Calculated properties

When NbIn (R-3m) is calculated with r2SCAN, the V/N is 21 Å^3/atom. When Zr<sub>3</sub>Ti<sub>3</sub>Sn<sub>2</sub> (P-3m1) (m/n superlattice, m = 2, n = 2) is calculated with MACE-MPA-0 (machine-learned potential), the V/N is 20 Å^3/atom. When BaCu<sub>3</sub>Si (P4/nmm) is calculated with PBEsol, the V/N is 18 Å^3/atom. We ran PBEsol on V<sub>2</sub>Ru<sub>2</sub>CoNiPt<sub>2</sub> (Pmmm) (m/n superlattice, m = 2, n = 2) and found that its V/N is 13 Å^3/atom. We ran r2SCAN on americium oxybromide (P4/nmm) and found that its V/N is 22 Å^3/atom. In experiments on AmOBr (P4/nmm), the volume is 20.20 Å³/atom (diffraction). When PNCl2 (Cmc21) is calculated with PET-MAD-S 1.6+D3(BJ) (machine-learned potential), the V/N is 23 Å^3/atom. Experimentally, PNCl2 (Pnma) has a volume of 23.65 Å³/atom (diffraction). We ran PET-OMAD-S (machine-learned potential) on Zr<sub>2</sub>HfGeO<sub>8</sub> (I-4) (m/n superlattice, m = 1, n = 1) and found that its V/N is 11 Å^3/atom. We ran r2SCAN on TiGaRuIr (P3m1) (3 + 3 superlattice) and found that its V/N is 14 Å^3/atom. We ran PBEsol on Al3Ga3N3P2As (P1) (2 + 2 superlattice) and found that its V/N is 15 Å^3/atom. When ScTiGe (P4/nmm) is calculated with rSCAN, the V/N is 19 Å^3/atom. We ran MEAM (force field) on CoNi (P4/nmm) (m/n superlattice, m = 4, n = 4) and found that its V/N is 11 Å^3/atom. When HfZrNi2Au2Si4 (P-4m2) (2 + 2 superlattice) is calculated with PBEsol, the V/N is 15 Å^3/atom. We ran HSE06 on GeHfO<sub>3</sub> (R3m) and found that its V/N is 14 Å^3/atom. When CoPt<sub>2</sub>Al<sub>2</sub> (Imm2) is calculated with EAM (force field), the V/N is 14 Å^3/atom. When Fe<sub>2</sub>Co<sub>2</sub>Ni<sub>3</sub>Pd<sub>3</sub> (Pc) (m/n superlattice, m = 2, n = 2) is calculated with EAM (force field), the V/N is 12 Å^3/atom. We ran PBEsol on Ag<sub>6</sub>InSn (Cmme) (m/n superlattice, m = 2, n = 2) and found that its V/N is 18 Å^3/atom. When La<sub>2</sub>CuAuIn<sub>2</sub>Ga<sub>4</sub> (Pmm2) (m/n superlattice, m = 1, n = 1) is calculated with r2SCAN, the V/N is 21 Å^3/atom. We ran r2SCAN on Rb<sub>2</sub>Sn<sub>2</sub>AsBi (P3m1) and found that its V/N is 37 Å^3/atom. When Au<sub>4</sub>In<sub>4</sub>SnBi (P3m1) (m/n superlattice, m = 2, n = 2) is calculated with SevenNet-l3i5 (machine-learned potential), the V/N is 26 Å^3/atom. We ran r2SCAN on Sc<sub>3</sub>Pt<sub>2</sub> (P-3m1) and found that its V/N is 20 Å^3/atom. We ran PBEsol on Pt<sub>6</sub>AgAu (P4/mmm) (m/n superlattice, m = 3, n = 3) and found that its V/N is 15 Å^3/atom. When ditungsten boride (I4/mcm) is calculated with PBEsol, the V/N is 12 Å^3/atom. In the lab, W2B (I4/mcm) shows a volume of 12.26 Å³/atom (diffraction). When Co<sub>8</sub>NiPd (Pmmm) (m/n superlattice, m = 1, n = 1) is calculated with PBEsol, the V/N is 11 Å^3/atom. We ran EAM (force field) on MoWAg2CuAl3 (P4mm, #99) (SL with (m, n) = (1, 1)) and found that its V/N is 16 Å^3/atom. We ran HSE06 on Cs<sub>2</sub>MnCdBr<sub>6</sub> (P-6m2) (m/n superlattice, m = 2, n = 2) (remark: not the ground state) and found that its V/N is 36 Å^3/atom. When TiPtCuAu (I-4m2) is calculated with SevenNet-l3i5 (machine-learned potential), the V/N is 15 Å^3/atom. We ran PET-OMat-S (machine-learned potential) on Cu<sub>2</sub>SiGeAs<sub>2</sub>Te<sub>2</sub> (R3m) (m/n superlattice, m = 1, n = 1) and found that its V/N is 25 Å^3/atom. We ran PBEsol on AgAu<sub>6</sub>In (P-6m2) and found that its V/N is 17 Å^3/atom. When NbW<sub>2</sub>Al (P4/mmm) is calculated with PBEsol, the V/N is 16 Å^3/atom. We ran SevenNet-0 (machine-learned potential) on B19 WIr (Pmma) and found that its V/N is 15 Å^3/atom. Experimentally, WIr (Pmma) has a volume of 14.78 Å³/atom (diffraction). We ran PET-OMat-S (machine-learned potential) on YbNiPtAs<sub>2</sub> (P4/mmm) (m/n superlattice, m = 2, n = 2) (remark: doubtful: it relaxed to a cell whose proportions differ from the given one's by over 8%) and found that its V/N is 17 Å^3/atom. When PbFCl-type NdSF is calculated with PBEsol, the V/N is 17 Å^3/atom. Experiment gives NdSF (P4/nmm) a volume of 17.76 Å³/atom (diffraction).